DFT results

Crystal  Space group  System  Functional  Remark  Result  observed
Hf7Ge3O20  No. 5  -  r²SCAN  -  net magnetic moment 0.00 μB/atom  -
Ti2PBr2  No. 166  -  r²SCAN+D3  -  formation energy -1.36 eV/atom  -
Mn2NaAsTe  No. 156  -  r²SCAN+rVV10  -  volume 23.9 Å³/atom  -
MoVNbTi  No. 216  -  PBE  -  largest atomic moment 1.21 μB; magnetisation 0.00 T; size of the spin polarisation at Fermi level 0.0 %; lead of parallel spins over the best other order -23 meV per magnetic atom  -
CdCs3Br5  No. 140  -  r²SCAN+rVV10  -  shear modulus 8 GPa; Young's modulus 19 GPa  -
AgCsCl2  No. 70  -  PBE  -  formation energy -1.25 eV/atom  -
UCr2O6  No. 162  -  r²SCAN+rVV10  -  formation energy -2.86 eV/atom  -
FeVO4  F-43m  -  HSE06  -  net magnetic moment 0.00 μB/atom  -
VPbTlO4  No. 40  -  r²SCAN  -  volume 18.4 Å³/atom  -
iron(III) molybdate  No. 60  -  r²SCAN+U  -  formation energy -1.85 eV/atom  Fe2Mo3O12 (P21/c): formation enthalpy -1.791 eV/atom
LiSi2BO6  No. 15  -  r²SCAN+rVV10  -  net magnetic moment 0.00 μB/atom  -
AlInP2  No. 33  -  r²SCANh  -  theoretical band gap 2.62 eV  Al0.5In0.5P (alloy, F-43m): smallest direct gap 2.69 eV (film, 5 K)
Li3SbS3  R3c  -  r²SCAN+rVV10  -  formation energy -1.09 eV/atom  -
SnMgLiK  No. 216  -  r²SCAN  -  density 3.16 g/cm³; energy above competing phases 108 meV/atom; cohesive energy 2.07 eV/atom; states at Fermi level 0.02 per eV per atom  -
cubic dipotassium hexafluoromanganate  -  -  r²SCAN+U  the magnetic order is undecided  net magnetic moment 0.00 μB/atom  -
Ca3SrS4  No. 12  -  HSEsol  -  formation energy -2.36 eV/atom  -
V2RbF6  No. 225  -  r²SCAN+U  -  formation energy -3.12 eV/atom  -
CPNBr2  No. 62  -  r²SCAN+D4  -  density 2.88 g/cm³; energy above competing phases 429 meV/atom  -
Nb3Ta2Si2B  No. 46  -  PBE  -  formation energy -0.66 eV/atom  -
Si2O(BO3)2  C2  -  r²SCAN  -  volume 12.6 Å³/atom  -
PtCoV  No. 44  nonmagnetic calculation  r²SCAN  -  theoretical band gap 0.00 eV  -
Mn2Fe2Rh4B  P4/mmm  -  r²SCAN  -  largest atomic moment 3.77 μB; magnetisation 1.59 T; size of the spin polarisation at Fermi level 7 %; lead of parallel spins over the best other order 29 meV per magnetic atom  -
AlTeBr  No. 62  -  r²SCAN+D4  -  density 3.94 g/cm³; energy above competing phases -26 meV/atom  -
SrCsP  No. 129  -  HSE06  -  theoretical band gap 1.97 eV  -
MoHgLiF6  No. 163  -  r²SCAN+U  -  largest atomic moment 1.75 μB; magnetisation 0.00 T; lead of parallel spins over the best other order -1 meV per magnetic atom  -
Pd2Sr2Sb  No. 15  -  r²SCAN+rVV10  -  formation energy -0.86 eV/atom  -
Re2NiSr4O12  No. 166  -  r²SCAN+U  -  formation energy -2.55 eV/atom  -
BaLiAs  No. 187  -  r²SCAN+rVV10  the crystal is unstable  energy given off on taking up O2 9.29 eV per molecule  -
PtRhRu  No. 107  -  r²SCAN  -  formation energy -0.03 eV/atom  -
VTiN  No. 62  -  r²SCAN  -  net magnetic moment 0.00 μB/atom  -
AuCoF6  No. 87  -  r²SCAN+U  -  volume 16.3 Å³/atom  -
ScHf2Hg2  I4/mmm  -  r²SCAN  -  volume 21.4 Å³/atom  -